## delafossite AgAlO2 [R-3m]
PBEsol on HSE06 bands+SOC results
electron mobility at 300 K (mean over directions): 102.7 cm²/(V s)
electron mobility at 300 K (in the basal plane): 61.37 cm²/(V s)
electron mobility at 300 K (along c): 185.4 cm²/(V s)

## GaAlNSb [Cc]
PBEsol on HSE06 bands+SOC results
electron mobility at 300 K (mean over directions): 4148 cm²/(V s)

## WMoS4 [P-6m2], -1% axial strain in the [11-20] direction
PBEsol on HSE06 bands+SOC results
electron mobility at 300 K (mean over directions): 148.3 cm²/(V s)
electron mobility at 300 K (along the stress): 192.4 cm²/(V s)
electron mobility at 300 K (across the stress, on average): 126.2 cm²/(V s)
hole mobility at 300 K (mean over directions): 588.0 cm²/(V s)
hole mobility at 300 K (along the stress): 620.5 cm²/(V s)
hole mobility at 300 K (across the stress, on average): 571.7 cm²/(V s)

## ScIn2N3 [P3m1]
PBEsol on HSE06 bands+SOC results
electron mobility at 300 K (mean over directions): 1189 cm²/(V s)
electron mobility at 300 K (in the basal plane): 1313 cm²/(V s)
electron mobility at 300 K (along c): 940.1 cm²/(V s)
electron mobility at 300 K (in the strained plane, on average): 1313 cm²/(V s)
electron mobility at 300 K (normal to the strained plane): 940.1 cm²/(V s)
hole mobility at 300 K (mean over directions): 35.27 cm²/(V s)

## InGa2P3 [I-4m2]
PBEsol on HSE06 bands+SOC results
electron mobility at 300 K (mean over directions): 2091 cm²/(V s)
electron mobility at 300 K (in the basal plane): 2262 cm²/(V s)
electron mobility at 300 K (along c): 1750 cm²/(V s)
electron mobility at 300 K (in the strained plane, on average): 2262 cm²/(V s)
electron mobility at 300 K (normal to the strained plane): 1750 cm²/(V s)
hole mobility at 300 K (mean over directions): 273.1 cm²/(V s)

## AuGaS2 [R-3m]
PBEsol on HSE06 bands+SOC results
electron mobility at 300 K (mean over directions): 286.0 cm²/(V s)
electron mobility at 300 K (in the basal plane): 265.2 cm²/(V s)
electron mobility at 300 K (along c): 327.7 cm²/(V s)
hole mobility at 300 K (mean over directions): 50.73 cm²/(V s)
hole mobility at 300 K (in the basal plane): 43.95 cm²/(V s)
hole mobility at 300 K (along c): 64.30 cm²/(V s)

## InBN2 [P-4m2], +3% axial strain in the [001] direction
PBEsol on HSE06 bands+SOC results
electron mobility at 300 K (mean over directions): 797.9 cm²/(V s)
electron mobility at 300 K (along the stress): 777.0 cm²/(V s)
electron mobility at 300 K (across the stress, on average): 808.3 cm²/(V s)
hole mobility at 300 K (mean over directions): 70.67 cm²/(V s)
hole mobility at 300 K (along the stress): 66.39 cm²/(V s)
hole mobility at 300 K (across the stress, on average): 72.82 cm²/(V s)

## Sr2PbSe3 [P-3m1]
PBEsol on HSE06 bands+SOC results
electron mobility at 300 K (mean over directions): 64.77 cm²/(V s)
electron mobility at 300 K (in the basal plane): 79.07 cm²/(V s)
electron mobility at 300 K (along c): 36.16 cm²/(V s)

## CdZn3O4 [R-3m]
PBEsol on HSE06 bands+SOC results
electron mobility at 300 K (mean over directions): 430.9 cm²/(V s)
electron mobility at 300 K (in the basal plane): 427.6 cm²/(V s)
electron mobility at 300 K (along c): 437.4 cm²/(V s)

## CuPt-ordered Ga2PAs [R3m]
PBEsol on HSE06 bands+SOC results
electron mobility at 300 K (mean over directions): 1583 cm²/(V s)
electron mobility at 300 K (in the basal plane): 1803 cm²/(V s)
electron mobility at 300 K (along c): 1145 cm²/(V s)
hole mobility at 300 K (mean over directions): 466.6 cm²/(V s)
hole mobility at 300 K (in the basal plane): 614.2 cm²/(V s)
hole mobility at 300 K (along c): 171.4 cm²/(V s)
experiment: GaP0.5As0.5 (alloy, F-43m): electron mobility = 250 cm²/(V s) (single crystal, film, 1.5e+17 carriers per cm³, 300 K, epitaxial, n-type, Se, Te or Sn doped)

## InGaAlN3 [Cm], +0.8% equibiaxial strain in (010)
PBEsol on HSE06 bands+SOC results
electron mobility at 300 K (mean over directions): 1043 cm²/(V s)
electron mobility at 300 K (in the strained plane, on average): 1059 cm²/(V s)
electron mobility at 300 K (normal to the strained plane): 1010 cm²/(V s)
hole mobility at 300 K (mean over directions): 39.88 cm²/(V s)
hole mobility at 300 K (in the strained plane, on average): 10.24 cm²/(V s)
hole mobility at 300 K (normal to the strained plane): 99.15 cm²/(V s)

## rutile SnO2, shear strain of +3% between the [001] and [110] directions
PBEsol on HSE06 bands+SOC results
electron mobility at 300 K (mean over directions): 372.8 cm²/(V s)
experiment: unstrained SnO2 (cassiterite, P42/mnm): electron mobility = 255 cm²/(V s) (lattice mobility)

## wurtzite SiGe [P63mc], +2.4% equibiaxial strain in (0001)
PBEsol on HSE06 bands+SOC results
remark: doubtful
electron mobility at 300 K (mean over directions): 5633 cm²/(V s)
electron mobility at 300 K (in the strained plane, on average): 8113 cm²/(V s)
hole mobility at 300 K (mean over directions): 2513 cm²/(V s)
hole mobility at 300 K (in the strained plane, on average): 3044 cm²/(V s)
hole mobility at 300 K (normal to the strained plane): 1451 cm²/(V s)

## 4H-SnS2
PBEsol on HSE06 bands+SOC results
electron mobility at 300 K (mean over directions): 89.60 cm²/(V s)
electron mobility at 300 K (in the basal plane): 97.68 cm²/(V s)
electron mobility at 300 K (along c): 73.44 cm²/(V s)
experiment: SnS2 (P-3m1): electron mobility = 18 cm²/(V s) (Hall mobility, n-type), electron mobility = 50 cm²/(V s) (single crystal), electron mobility = 51.5 cm²/(V s) (295 K, Hall mobility, highest value in a review's table)

## GaAl2PAs2 [I-4m2], +1.2% biaxial strain in the (001) plane
PBEsol on HSE06 bands+SOC results
electron mobility at 300 K (mean over directions): 373.4 cm²/(V s)
electron mobility at 300 K (in the strained plane, on average): 495.2 cm²/(V s)
electron mobility at 300 K (normal to the strained plane): 129.8 cm²/(V s)
hole mobility at 300 K (mean over directions): 216.0 cm²/(V s)
hole mobility at 300 K (in the strained plane, on average): 207.6 cm²/(V s)
hole mobility at 300 K (normal to the strained plane): 232.7 cm²/(V s)

## TaRhGe [F-43m]
PBEsol on HSE06 bands+SOC results
electron mobility at 300 K (mean over directions): 602.6 cm²/(V s)
hole mobility at 300 K (mean over directions): 81.37 cm²/(V s)

## GaAs, +4.5% axial strain in the [001] direction
PBEsol on HSE06 bands+SOC results
electron mobility at 300 K (mean over directions): 10850 cm²/(V s)
electron mobility at 300 K (along the stress): 9877 cm²/(V s)
electron mobility at 300 K (across the stress, on average): 11340 cm²/(V s)
hole mobility at 300 K (mean over directions): 926.2 cm²/(V s)
hole mobility at 300 K (along the stress): 535.7 cm²/(V s)
hole mobility at 300 K (across the stress, on average): 1122 cm²/(V s)
experiment: unstrained GaAs (F-43m): hole mobility = 400 cm²/(V s) (300 K, handbook's upper value for pure samples); unstrained GaAs (sphalerite, F-43m): electron mobility = 8800 cm²/(V s) (298 K)

## Rb2Li2SeTe [P4mm]
PBEsol on HSE06 bands+SOC results
electron mobility at 300 K (mean over directions): 83.59 cm²/(V s)
electron mobility at 300 K (in the basal plane): 82.26 cm²/(V s)
electron mobility at 300 K (along c): 86.25 cm²/(V s)

## tetragonal SiS2 [I-42d], -0.8% equibiaxial strain in (100)
PBEsol on HSE06 bands+SOC results
electron mobility at 300 K (mean over directions): 136.6 cm²/(V s)
electron mobility at 300 K (in the strained plane, on average): 142.5 cm²/(V s)
electron mobility at 300 K (normal to the strained plane): 124.8 cm²/(V s)
hole mobility at 300 K (mean over directions): 25.54 cm²/(V s)
hole mobility at 300 K (in the strained plane, on average): 27.60 cm²/(V s)
hole mobility at 300 K (normal to the strained plane): 21.42 cm²/(V s)

## GaAl2BP4 [Pmm2], pressure: 1.5 GPa
PBEsol on HSE06 bands+SOC results
remark: doubtful
electron mobility at 300 K (mean over directions): 427.7 cm²/(V s)

## Mg3CdS4 [Cmmm]
PBEsol on HSE06 bands+SOC results
electron mobility at 300 K (mean over directions): 148.4 cm²/(V s)

## InB3N4 [P-43m], +1% equibiaxial strain in (111)
PBEsol on HSE06 bands+SOC results
electron mobility at 300 K (mean over directions): 65.42 cm²/(V s)
electron mobility at 300 K (in the strained plane, on average): 62.80 cm²/(V s)
electron mobility at 300 K (normal to the strained plane): 70.67 cm²/(V s)

## Se2S [C2], +1.2% equibiaxial strain in (010)
PBEsol on HSE06 bands+SOC results
electron mobility at 300 K (mean over directions): 115.5 cm²/(V s)
electron mobility at 300 K (in the strained plane, on average): 136.7 cm²/(V s)
electron mobility at 300 K (normal to the strained plane): 73.12 cm²/(V s)
hole mobility at 300 K (mean over directions): 36.22 cm²/(V s)
hole mobility at 300 K (in the strained plane, on average): 42.31 cm²/(V s)
hole mobility at 300 K (normal to the strained plane): 24.02 cm²/(V s)

## Zn2SSe [R3m], +2% equibiaxial strain in (0001)
PBEsol on HSE06 bands+SOC results
electron mobility at 300 K (mean over directions): 467.8 cm²/(V s)
electron mobility at 300 K (in the strained plane, on average): 473.7 cm²/(V s)
electron mobility at 300 K (normal to the strained plane): 455.9 cm²/(V s)
hole mobility at 300 K (mean over directions): 55.31 cm²/(V s)
hole mobility at 300 K (in the strained plane, on average): 68.77 cm²/(V s)
hole mobility at 300 K (normal to the strained plane): 28.38 cm²/(V s)